r2SCAN+U predicts that Cu4ZnPt3O8 (space group C2/m, #12) has a bulk modulus of 174 GPa.
DFT (r2SCAN) predicts that Rb2TlGaTe4 (space group I-42m) has a bulk modulus of 18 GPa.
r2SCAN+U gives CrMoO3 (space group R3c, #161) a bulk modulus of 212 GPa.
DFT (r2SCAN) gives NaMnTe2 (space group R-3m) a bulk modulus of 35 GPa.
r2SCAN+rVV10 gives TmRhTe (space group F-43m, #216) a bulk modulus of 117 GPa.
DFT (r2SCAN) gives HfIr6InB (space group P4/nmm, #129) a bulk modulus of 283 GPa.
DFT (r2SCAN) gives WPt (space group Pmma, #51) a bulk modulus of 322 GPa.
r2SCAN+rVV10 predicts that BaZnSiS4 (space group Ama2) has a bulk modulus of 42 GPa.
DFT (r2SCAN) gives PtGaO2 (space group P63/mmc) a bulk modulus of 220 GPa.
r2SCAN+rVV10 predicts that Ag2ScInTe4 (space group I-42m) has a bulk modulus of 45 GPa.
DFT (r2SCAN) gives tantalum(III) nitride (TaN) (space group P-62m, #189) a bulk modulus of 327 GPa. Experiment gives it a bulk modulus of 288 GPa (powder, synchrotron X-ray diffraction in a diamond anvil cell).
r2SCAN+U gives CuHgO2 (space group P21/c, #14) a bulk modulus of 77 GPa.
DFT (r2SCAN) predicts that Hf4TaN4 (space group I4/m, #87) has a bulk modulus of 263 GPa.
r2SCAN+rVV10 gives Te2Se (space group C2/m, #12) a bulk modulus of 43 GPa.
r2SCAN+rVV10 predicts that Ti3RuRh2SiP2 (space group Amm2) has a bulk modulus of 226 GPa.
DFT (r2SCAN) gives GeSi2O6 (space group C2/c) a bulk modulus of 28 GPa.
r2SCAN+rVV10 gives Th4GeTeSe2 (space group P4/mmm, #123) a bulk modulus of 100 GPa.
DFT (LDA) gives ScNiIn (space group P-62m, #189) a bulk modulus of 119 GPa.
DFT (r2SCAN) gives ordered Sn0.75Ge0.25O2 (space group Cmmm, #65) a bulk modulus of 216 GPa.
DFT (r2SCAN) predicts that Sc2HfB6 (space group P6/mmm, #191) has a bulk modulus of 214 GPa.
DFT (r2SCAN) predicts that sillimanite (Al2SiO5) has a bulk modulus of 174 GPa. Experimentally, Al2SiO5 (Pnma) has a bulk modulus of 171 GPa (sillimanite, isothermal, K' refined as 4(3)).
r2SCAN+rVV10 gives Mg2Cu (space group Fddd, #70) a bulk modulus of 63 GPa.
DFT (r2SCAN) predicts that Li2MgSc4Si8O24 (space group C2/m, #12) has a bulk modulus of 84 GPa.
r2SCAN+U predicts that LuCu6Ta7O22 (space group P-1, #2) has a bulk modulus of 203 GPa.